InAl₂As₃ (indium aluminum arsenide) [No. 156], -3% biaxial strain in the (0001) plane, other dimensions held; DFT (PBEsol); strain energy 24.47 meV per atom; average in-plane stress (tensile positive) -5.547 GPa
Cs2ZrF4I2 [P4/mmm]; DFT (r2SCAN); ΔEf -2.5 eV atom⁻¹
intermetallic Mn₂CoNi [No. 123]; DFT (LDA); net magnetic moment μ 2.0 μB/atom
CdHgZnS₃ (cadmium mercury zinc sulfide) [No. 8]; PET-OMAD-S (machine-learned potential); ΔEf -0.5 eV atom⁻¹
intermetallic GdCo₅ [No. 191]; SevenNet-0 (machine-learned potential); volume 14 Å³/atom [observed: volume 14.16 Å³/atom (diffraction)]
Ga3PAs2 [P63mc]; DFT (LDA); calculated bandgap energy 0.7 eV
intermetallic Ni₃Cu₃Sn₂ [No. 38], -3% biaxial strain in the (001) plane; PET-OMat-S (machine-learned potential); strain energy 14.42 meV per atom; average in-plane stress (tensile positive) -5.697 GPa
GaN (gallium nitride), +1% biaxial strain in the (0001) plane; DFT (LDA); volume 11 Å³/atom [observed: unstrained GaN (P63mc): volume 11.52 Å³/atom (diffraction)]